First-principles data

With DFT (PBEsol), we obtain for NiAs-type PbPt a density of states within about 0.2 eV of the Fermi level of 0.482 states/eV per atom and a mean Fermi velocity of 8.005 10⁵ m/s.

Calculations on EuMg [Pm-3m, #221] with DFT-LDA (remark: doubtful) yield a density of states within about 0.2 eV of the Fermi level of 0.789 states/eV per atom and a spin polarisation near the Fermi level of 7.55 %.

Calculations on AlGaInSb3 [Imm2, #44] with PET-OMAD-S (machine-learned potential) yield a volume of 30.7 Å³ per atom.

With PET-OMAD-S (machine-learned potential), we obtain for SnCuLu [P63mc, #186] (+1.6% biaxial strain in (10-10), no Poisson relaxation) an energy relative to the unstrained cell of 5.387 meV/atom and a mean in-plane stress, positive in tension of 2.591 GPa.

Calculations on Al4PBi2Sb [Pmm2, #25] with DFT (PBEsol) (remark: without LO-TO splitting) yield a highest zone-center phonon frequency of 361 cm⁻¹.

Calculations on ordered Ga0.5Al0.5N [P4/mmm, #123] with PET-OMat-S (machine-learned potential) (remark: without LO-TO splitting) yield a highest zone-center phonon frequency of 628 cm⁻¹.

Calculations on Ir3LaSi2 [P6/mmm, #191] with DFT (PBE) yield a density of states within about 0.2 eV of the Fermi level of 0.319 states/eV per atom.

With rigid-ion Morse (force field), we obtain for TiZrBa2O6 [P4/mmm, #123] a volume of 13.8 Å³ per atom.

Calculations on ordered Hf0.2Ti0.8N [R-3m, #166] (-0.75% axial strain in the [11-20] direction) with r²SCAN+D3(BJ) yield a density of states within about 0.2 eV of the Fermi level of 0.406 states/eV per atom.

With PET-MAD-S 1.6 (machine-learned potential), we obtain for Nb3Na2S6 [R32, #155] ([0001] axis strained by +2%, remaining dimensions unchanged) an energy relative to the unstrained cell of 2.344 meV/atom and a uniaxial stress, positive in tension of 1.858 GPa.

With LAK, we obtain for ordered Si0.5Sn0.5 [R3m, #160] (-0.75% axial strain in the [11-20] direction) a density of states within about 0.2 eV of the Fermi level of 0.063 states/eV per atom, an energy relative to the unstrained cell of 0.468 meV/atom and a uniaxial stress, positive in tension of -0.725 GPa.

Calculations on InAlN2 [P3m1] (at 6 GPa) with r2SCAN meta-GGA yield a volume of 12.5 Å³ per atom.

Calculations on Na4Cl3Br [P4/mmm] with DFT (PBEsol) yield a density of 2.680 g/cm³, a mean distance to the nearest neighbour of 3.027 Å, a lattice constant a of 3.507 Å, a lattice constant c of 14.02 Å and a mean distance from the Na site to its first shell of neighbours of 3.170 Å.

Calculations on In2GaAl2P5 [R3m] with SevenNet-l3i5 (machine-learned potential) yield a shear modulus (Hill average) of 36.10 GPa, a Young's modulus (Hill average) of 91.06 GPa, an elastic constant C11 of 114.3 GPa, an elastic constant C12 of 37.01 GPa, an elastic constant C13 of 33.08 GPa and an elastic constant C33 of 138.1 GPa.

Calculations on Ga3AlAs4 [P3m1] (+2.4% uniaxial strain along [0001]) with DFT-LDA yield an energy relative to the unstrained cell of 5.849 meV/atom and a uniaxial stress, positive in tension of 3.479 GPa.

With MACE-MPA-0 (machine-learned potential), we obtain for Mo6Cu7 [R-3m] (+3% biaxial strain in the (0001) plane) an energy relative to the unstrained cell of 27.97 meV/atom and a mean in-plane stress, positive in tension of 10.30 GPa.

Calculations on Pb2Cs2Cl3Br3 [P-4m2, #115] with PET-MAD-S 1.6 (machine-learned potential) yield a volume of 39.3 Å³ per atom.

With r2SCAN meta-GGA, we obtain for tiemannite (mercury selenide) a lattice constant a of 6.193 Å, a density of 7.818 g/cm³ and a mean distance to the nearest neighbour of 2.682 Å. Experiment gives it a = 6.086 Å (zincblende, 300 K) and a density of 8.25 g/cm³ (sphalerite).

With DFT (PBEsol), we obtain for ordered Ge0.4Si0.6C [P3m1, #156] ((0001) biaxial strain, ε = +3%) a volume of 11.6 Å³ per atom.

With DFT (PBEsol), we obtain for Co6MoTa [P4/mmm, #123] a volume of 11.4 Å³ per atom.

Calculations on AgCo [Cmmm, #65] with PW91 yield a net magnetic moment of 0.83 μB per atom.

With DFT (PBE), we obtain for PbSi3C2Ge2 [Pm, #6] a formation energy of 0.26 eV per atom.

With PBE+D3(BJ), we obtain for ordered WS0.25Se1.75 [P3m1, #156] (-1% axial strain in the [11-20] direction) a computed band gap of 0.74 eV.

Calculations on Cu3CoW2Ti2 [I4mm, #107] with vdW-DF yield a density of states within about 0.2 eV of the Fermi level of 0.933 states/eV per atom.

Calculations on GeSi2 [Cm, #8] (6 GPa) with mBJ (remark: doubtful) yield a mean electron effective mass of 0.30 electron masses.

Calculations on ordered Ga0.75Al0.25N [R-3m, #166] ((0001) biaxial strain, ε = +1.5%) with DFT (PBE) yield a strain normal to the (0001) plane of -0.370 %.

Calculations on aluminum oxychloride (AlOCl) [Pmmn, #59] (+1% axial strain in the [100] direction) with r²SCAN+rVV10 yield an energy relative to the unstrained cell of 0.820 meV/atom and a uniaxial stress, positive in tension of 1.941 GPa.

With DFT-LDA, we obtain for Hg2CaAs2 [I4/mmm, #139] (remark: doubtful: it relaxed to a cell whose proportions differ from the given one's by over 8%) a formation energy of -0.34 eV per atom.

With DFT (PBE), we obtain for a 2D slab of antimony telluride (Sb2Te3) a lattice constant a of 4.316 Å, a mean distance to the nearest neighbour of 3.054 Å and a height between the outermost atoms of 7.407 Å.

Calculations on zincblende Si0.5Ge0.5 [F-43m, #216] (+1.12% shear, axes [110] and [001]) with Tersoff (force field) yield an energy relative to the unstrained cell of 0.580 meV/atom and a shear stress of 0.780 GPa.

Calculations on a sheet of TiSnSe4 with DFT (PBEsol) yield a lattice constant a of 3.587 Å, a lattice constant b of 6.521 Å, a mean distance to the nearest neighbour of 2.583 Å and a height between the outermost atoms of 3.150 Å.

Calculations on aluminum (Al) (6 GPa) with PET-OMat-S (machine-learned potential) yield a volume of 15.4 Å³ per atom. As measured, Al (Fm-3m) at ambient pressure has a volume of 16.41 Å³/atom (diffraction).